Cs2NaInCl6 (Fm-3m) / GW (G₀W₀@PBE) / computed energy band gap 5.74 eV [lab value: optical gap 4.9 eV (powder, UV-vis absorption)]
Ag3CuI4 (P-43m), +0.8% biaxial strain in the (110) plane / HSE03 / computed energy band gap 2.20 eV